First-principles data

FeB-type HfSi (Pnma) by revTPSS → unit cell dimension a 6.828 angstrom, b-axis length 3.758 angstrom, unit cell dimension c 5.206 angstrom [experimental value: a = 6.889, b = 3.772, c = 5.223 Å (diffraction, on the paper's own axes)]